First-principles data

formula, symmetry, system, theory, result, lab value
Rb2PbZnF6, Fm-3m, -, r2SCAN, a-axis lattice constant 8.864 Å; ρ 5.318 g/cm3; average nearest-neighbor distance 2.288 Å, -
IrMo2Si3, "P4/mmm, No. 123", -, r2SCAN, a-axis lattice constant 2.999 Å; cell length c 9.015 Å; ρ 9.591 g/cm3; average nearest-neighbor distance 2.584 Å; distance from iridium to the closest atom in its first coordination shell 2.625 Å; distance from Ir to its farthest first-shell neighbor 2.625 Å, -
Ag2RuSc3, "P4/mmm, No. 123", +1% uniaxial strain along [001], r2SCAN, a-axis lattice constant 3.277 Å; cell length c 10.47 Å; ρ 6.673 g/cm3; average nearest-neighbor distance 2.865 Å; distance from silver to the closest atom in its first coordination shell 2.958 Å; distance from Ag to its farthest first-shell neighbor 3.677 Å, -
InSc2N3, "I4/mmm, No. 139", +0.75% biaxial strain in the (001) plane, r2SCAN, a-axis lattice constant 3.247 Å; cell length c 13.68 Å; ρ 5.684 g/cm3; average nearest-neighbor distance 2.236 Å; distance from scandium to the closest atom in its first coordination shell 2.207 Å; distance from Sc to its farthest first-shell neighbor 2.296 Å, -
CaGe3S4, "Pm, No. 6", +1.2% biaxial strain in the (010) plane, rVV10, a-axis lattice constant 4.130 Å; length of lattice vector b 3.864 Å; cell length c 11.46 Å; ρ 3.509 g/cm3; average nearest-neighbor distance 2.576 Å; distance from germanium to the closest atom in its first coordination shell 2.525 Å, -
NaGaPH, P3m1, -, r2SCAN, a-axis lattice constant 3.815 Å; cell length c 5.457 Å; ρ 3.011 g/cm3; average nearest-neighbor distance 2.011 Å, -
PbSe2, "I4/mcm, No. 140", -, r2SCAN, a-axis lattice constant 6.477 Å; cell length c 7.804 Å; ρ 7.409 g/cm3; average nearest-neighbor distance 2.652 Å, "a = 6.427, c = 7.703 Å (powder X-ray diffraction)"
Bi2ScS4Br, "C2/m, No. 12", -, HSE06, a-axis lattice constant 12.69 Å; length of lattice vector b 3.830 Å; cell length c 9.662 Å; ρ 5.418 g/cm3; average nearest-neighbor distance 2.683 Å; β (conventional cell) 118.9 °, -